With DFT-HSE06, we obtain for Y3Cu4Ge4 (Immm) (+1.5% uniaxial strain along [001]) an atomic volume of 17.9 Å³ per atom.
Calculations on ordered SnSe0.75Te0.25 (Cmmm) (+2.4% biaxial strain in the (010) plane) with DFT-PBEsol yield an atomic volume of 28.7 Å³ per atom.
With DFT-r2SCAN, we obtain for InMnVH6 (P312) (remark: doubtful: the cell isn't fully relaxed) an atomic volume of 10.9 Å³ per atom.
Calculations on CS14 (R-3m) with r2SCAN+D3(BJ)-ATM yield an atomic volume of 25.8 Å³ per atom. In experiments on it, the volume is 25.30 Å³/atom (diffraction).
With DFT-PBEsol, we obtain for KInP2S7 (C2) an atomic volume of 24.8 Å³ per atom. Experiment gives KInP2S7 (C2) a volume of 24.74 Å³/atom (diffraction).
Calculations on Sc3IrRhGa (I4/mmm) with PET-MAD-S 1.6 (machine-learned potential) yield an atomic volume of 17.3 Å³ per atom.
With DFT-HSE06, we obtain for scheelite lutetium(III) phosphate an atomic volume of 10.5 Å³ per atom. Experiment gives LuPO4 (I41/amd) a volume of 11.45 Å³/atom (diffraction).
With r2SCAN+D3(BJ), we obtain for antimony(V) chloride (P21/c) (at 4 GPa) an atomic volume of 22.9 Å³ per atom. In the lab, SbCl5 (P21/c) at ambient pressure shows a volume of 27.27 Å³/atom (diffraction).
Calculations on WRe2S2Se4 (Cm) with rev-vdW-DF2 yield an atomic volume of 19.7 Å³ per atom.
With MACE-MPA-0 (machine-learned potential), we obtain for IrCo4Al2 (R3m) an atomic volume of 12.5 Å³ per atom.
With DFT-r2SCAN, we obtain for MgY2Ag (P4mm) an atomic volume of 25.7 Å³ per atom.
With DFT-r2SCAN, we obtain for ordered Ga0.8Al0.2Sb0.4As0.6 (Imm2) an atomic volume of 25.2 Å³ per atom.
Calculations on Cd4ZnGaN2 (P-6m2) with r2SCAN+rVV10 yield an atomic volume of 16.7 Å³ per atom.
With PET-MAD-S 1.6 (machine-learned potential), we obtain for α-molybdenum diboride (+1.5% biaxial strain in the (11-20) plane) an atomic volume of 9.0 Å³ per atom. In the lab, unstrained MoB2 (P6/mmm) shows a volume of 8.36 Å³/atom (diffraction).
Calculations on LiTiRhGe (F-43m) with DFT-PBEsol yield an atomic volume of 13.4 Å³ per atom.
With PET-OMat-S (machine-learned potential), we obtain for Nb4AgAlC2 (P-6m2) an atomic volume of 15.1 Å³ per atom.
Calculations on InAlS2 (R-3m) with DFT-PBEsol yield an atomic volume of 19.8 Å³ per atom.
With r2SCAN+rVV10, we obtain for NiOF3 (C2/m) an atomic volume of 12.1 Å³ per atom.
With DFT-r2SCAN, we obtain for InGaAlSb3 (Cm) an atomic volume of 31.0 Å³ per atom.
Calculations on C3HFTe3 (P21/c) (at 4 GPa) with rVV10 yield an atomic volume of 17.3 Å³ per atom.
With r2SCAN+D3(BJ), we obtain for C8H4N2S2 (P21/c) (at 1.5 GPa) an atomic volume of 10.6 Å³ per atom. In the lab, C8H4N2S2 (P21/c) at ambient pressure shows a volume of 11.69 Å³/atom (153 K, diffraction).
With DFT (LDA), we obtain for xenon (Im-3m) an atomic volume of 50.9 Å³ per atom.
With DFT-HSE06, we obtain for bcc vanadium metal an atomic volume of 13.1 Å³ per atom. Measurements on it find a volume of 13.86 Å³/atom (diffraction).
With HISS, we obtain for Nb5MnRh4 (P4/mmm) an atomic volume of 15.2 Å³ per atom.
With DFT-r2SCAN, we obtain for ordered Ba0.75Sr0.25NiO2 (Imm2) (+0.5% uniaxial strain along [001]) an atomic volume of 15.3 Å³ per atom.
Calculations on elemental chlorine (Cmce) with DFT (LDA) yield an atomic volume of 20.5 Å³ per atom. Measurements on it find a volume of 27.53 Å³/atom (22 K, diffraction).
With SevenNet-l3i5 (machine-learned potential), we obtain for AgPAsN (C2) (C2 order with 36% unlike pairs) an atomic volume of 18.6 Å³ per atom.
With DFT-r2SCAN, we obtain for Ru4Zn3Sn (I4/mmm) an atomic volume of 14.2 Å³ per atom.
With r2SCAN+D3(BJ), we obtain for C18H15NO2 (P21) (remark: doubtful: the cell isn't fully relaxed) an atomic volume of 9.2 Å³ per atom. Experiment gives it a volume of 9.53 Å³/atom (193 K, diffraction).
With vdW-DF3-opt1, we obtain for Ti5WCo4 (P4/mmm) an atomic volume of 13.3 Å³ per atom.
Calculations on KTlBiH (P3m1) with r2SCAN50 yield an atomic volume of 29.1 Å³ per atom.
With DFT-r2SCAN, we obtain for Au3Sn4 (C2/m) an atomic volume of 24.0 Å³ per atom.